DFT results

GGA-PBEsol predicts that Na2AcYTe4 (No. 10) has a mean electronic relative permittivity of 7.295 and a long-wavelength refractive index (mean over directions) of 2.701.

rMS-RPBEl predicts that Au2S (No. 224) (at 1 GPa) has a volume of 24.3 Å³/atom. As measured, Au2S (Pn-3m) at ambient pressure has a volume of 21.09 Å³/atom (diffraction).

r2SCAN-L predicts that Hf2Nb2CN3 (No. 123) has a density of states within about 0.2 eV of the Fermi level of 0.435 states/eV per atom.

r²SCAN gives RbLiZnTe2 (No. 156) a formation energy of -0.97 eV/atom.

GGA-PBEsol predicts that CaCdGe (P4/nmm) has a volume of 23.0 Å³/atom.

GGA-PBEsol predicts that YTiNbIr2 (No. 119) has a lowest optical phonon at the zone centre (negative if imaginary) of 103.8 cm⁻¹, a resistivity from phonons at 300 K (in the basal plane) of 20.62 μΩ cm, a resistivity from phonons at 300 K (along c) of 35.95 μΩ cm, an electron-phonon coupling constant λ of 0.304 and an electrons' mean free path at 300 K of 6.355 nm.

PET-OMat-S (machine-learned potential) predicts that PbHgSSe (No. 156) has an elastic constant C44 of 14.34 GPa, a Poisson's ratio (Hill average) of 0.341, a longitudinal speed of sound in a polycrystal of 2.853 km/s, a transverse speed of sound in a polycrystal of 1.402 km/s and an elastic Debye temperature of 151.7 K.

HSE gives CsRhTe2 (No. 166) a computed smallest direct gap of 1.187 eV.

HSE predicts that MgS (No. 136) (+1% biaxial strain in the (110) plane) has a computed smallest direct gap of 4.378 eV.

HSE gives AgMnO2 (No. 12) (-1% biaxial strain in the (100) plane) (remark: not the ground state) a lowest optical phonon at the zone centre (negative if imaginary) of 79.93 cm⁻¹.

GGA-PBEsol gives Hf4RhCu (P4/mmm) (remark: without LO-TO splitting) a highest zone-center phonon frequency of 173 cm-1.

r²SCAN predicts that Ta4CoP (No. 97) (remark: doubtful) has a resistivity from phonons at 300 K (in the basal plane) of 93.26 μΩ cm, a resistivity from phonons at 300 K (along c) of 60.33 μΩ cm, an electron-phonon coupling constant λ of 0.202 and an electrons' mean free path at 300 K of 7.120 nm.

PET-OMAD-S (machine-learned potential) gives CaLa3 (No. 187) a volume of 36.1 Å³/atom.

AM05+U gives ordered Zn0.5Hg0.5Se (No. 8) (remark: doubtful: it includes the strain energy of another functional's geometry) an energy of mixing from ZnSe and HgSe in the P63mc structure of 24.89 meV/atom.

HSE03+SOC predicts that PtCdAgZn (No. 99) (remark: doubtful: it relaxed to a cell whose proportions differ from the given one's by over 8%) has a volume of 17.1 Å³/atom.

SevenNet-0 (machine-learned potential) predicts that ReInAl2 (No. 139) has a volume of 16.1 Å³/atom.

r²SCAN gives MoAl2 (No. 65) a density of 5.524 g/cm³, a mean distance to the nearest neighbour of 2.612 Å, a lattice constant a of 4.099 Å, a lattice constant b of 12.04 Å, a lattice constant c of 3.651 Å and a mean distance from the Mo site to its 12 nearest neighbours of 2.799 Å.

GGA-PBEsol gives Ag2AuGaF6 (No. 12) a formation energy of -1.53 eV/atom.

r²SCAN predicts that FeSi2 (Fm-3m) has a computed band gap of 0.00 eV. In experiments on FeSi2 (β, Cmce), the band gap is 0.85 eV (direct).

PET-OMAD-S (machine-learned potential) gives Hg3ZnSe2Te2 (No. 38) a bulk modulus of 47 GPa.

GGA-PBEsol predicts that MgCdZn2O4 (R3m) has a volume of 12.8 Å³/atom.

r²SCAN gives ordered Sn0.25Ge0.75 (No. 166) (+3% uniaxial strain along [11-20], other dimensions held) a density of states within about 0.2 eV of the Fermi level of 0.043 states/eV per atom, an energy relative to the unstrained cell of 8.247 meV/atom and a uniaxial stress, positive in tension of 3.300 GPa.

PET-OMat-S+D3(BJ) (machine-learned potential) predicts that ScInAl2N4 (No. 166) has a bulk modulus of 211 GPa.

HSE predicts that InTaSe4 (P2/c) (+2% uniaxial strain along [100], other dimensions held) (remark: doubtful) has a computed band gap of 0.32 eV.